First-principles data

Within PET-OMAD-S (machine-learned potential), SrAuAs (space group P6₃/mmc, hexagonal) is found to have an atomic volume of 24.1 Å³ per atom.

Within optB88-vdW, ScHfGe₄ (space group Pm, monoclinic) is found to have an atomic volume of 18.8 Å³ per atom.

Within DFT (LDA), TaPd₂Al (space group P4/mmm, tetragonal) ((001) in-plane biaxial strain of +1%) is found to have an atomic volume of 14.6 Å³ per atom.

Within SevenNet-l3i5 (machine-learned potential), Nb2Co2NiAl (space group P2/m) is found to have an atomic volume of 13.4 Å³ per atom.

Within MS2, VCoSi (space group F-43m) is found to have an atomic volume of 13.0 Å³ per atom. Experimentally, VCoSi (Pnma) has a volume of 12.23 Å³/atom (293 K, diffraction).

Sr₃SeTe₂ (space group P3̄m1, trigonal) was studied in PET-OMAD-S (machine-learned potential), where its atomic volume equals 33.8 Å³ per atom.

Within optB88-vdW, double perovskite Ba₂ScNbO₆ (space group Fm3̄m, cubic) is found to have an atomic volume of 14.2 Å³ per atom.

Within hybrid DFT (HSE06), Cs₂LiInCl₆ (space group P3̄m1, trigonal) (under uniaxial strain of -0.75% in the [11̄00] direction) is found to have an atomic volume of 30.0 Å³ per atom. Experimentally, unstrained Cs2LiInCl6 (R-3m) has a volume of 28.02 Å³/atom (diffraction).

Within DFT (r2SCAN), MgCd₂Ir₂Ag (space group I4mm, tetragonal) is found to have an atomic volume of 16.7 Å³ per atom.

Within hybrid DFT (HSE06), Ga2Al2AsSb3 (space group P3m1) (-2% biaxial strain in the (11-20) plane) is found to have an atomic volume of 26.9 Å³ per atom.

Ca₆MgCd₃Al₂ (space group I4mm, tetragonal) was studied in DFT (r2SCAN), where its atomic volume equals 27.5 Å³ per atom.

Within DFT (PBEsol), MnCr₂S₄ (space group P1̄, triclinic) is found to have an atomic volume of 15.7 Å³ per atom. As measured, MnCr2S4 (Fd-3m) has a volume of 18.45 Å³/atom (diffraction).

Ge₅SnS₅Te (space group P3m1, trigonal) was studied in DFT (PBEsol), where its atomic volume equals 22.2 Å³ per atom.

Within r²SCAN+SOC, TaNb5N3 (space group Cm) is found to have an atomic volume of 13.4 Å³ per atom.

BeSnSb₂ (space group I4̄2d, tetragonal) was studied in rev-vdW-DF2, where its atomic volume equals 28.3 Å³ per atom.

A15 Ti₃Pt (at 1.5 gigapascals) was studied in MEAM (force field), where its atomic volume equals 16.3 Å³ per atom. Experiment gives Ti3Pt (Pm-3n) at ambient pressure a volume of 15.91 Å³/atom (diffraction).

Within SG4, K₂ScF₅ (space group P4/mmm, tetragonal) is found to have an atomic volume of 19.3 Å³ per atom.

HgZnS₂ (space group Pna2₁, orthorhombic) ((001) in-plane biaxial strain of +1%) was studied in PET-MAD-S 1.6 (machine-learned potential), where its atomic volume equals 22.9 Å³ per atom.

CaPdH4 (space group Immm) was studied in TPSS, where its atomic volume equals 10.6 Å³ per atom.

InGa₂AlAs₄ (space group C2/m, monoclinic) was studied in MACE-MPA-0 (machine-learned potential), where its atomic volume equals 20.4 Å³ per atom.

Sr6S5Te (space group C2/m) was studied in DFT (PBEsol), where its atomic volume equals 28.1 Å³ per atom.

Zn₂SnSeS₃ (space group Cm, monoclinic) was studied in SCAN+rVV10, where its atomic volume equals 22.8 Å³ per atom.

Within DFT (PBEsol), AgPdSn (space group R-3m) is found to have an atomic volume of 19.7 Å³ per atom.

MoAlSb (space group I4mm, tetragonal) was studied in DFT (PBEsol), where its atomic volume equals 16.8 Å³ per atom.

RbCaH₂F (space group P4/mmm, tetragonal) (under uniaxial strain of -0.8% in the [100] direction) was studied in N12, where its atomic volume equals 17.6 Å³ per atom.

ZrSSe (space group P6₃mc, hexagonal) was studied in DFT (LDA), where its atomic volume equals 22.8 Å³ per atom.

hexagonal close-packed Rb was studied in DFT (PBEsol), where its atomic volume equals 86.6 Å³ per atom. Experimentally, Rb (Im-3m) has a volume of 87.10 Å³/atom (5 K, diffraction).

CaMgIn (space group I4/mmm) was studied in DFT (LDA), where its atomic volume equals 26.4 Å³ per atom.

LaRuAsO (space group P4/nmm, tetragonal) was studied in DFT (r2SCAN), where its atomic volume equals 18.2 Å³ per atom.

Within PET-OMat-S (machine-learned potential), Sc3RhGa2 (space group P4/mmm) (remark: doubtful: it relaxed to a cell whose proportions differ from the given one's by over 8%) is found to have an atomic volume of 18.4 Å³ per atom.

Within DFT (PBEsol), Co₂ZnSi (space group Cmmm, orthorhombic) (remark: doubtful: it relaxed to a cell whose proportions differ from the given one's by over 8%) is found to have an atomic volume of 10.8 Å³ per atom.

Within SevenNet-l3i5 (machine-learned potential), Ta₅Re (space group P4/mmm, tetragonal) is found to have an atomic volume of 17.6 Å³ per atom.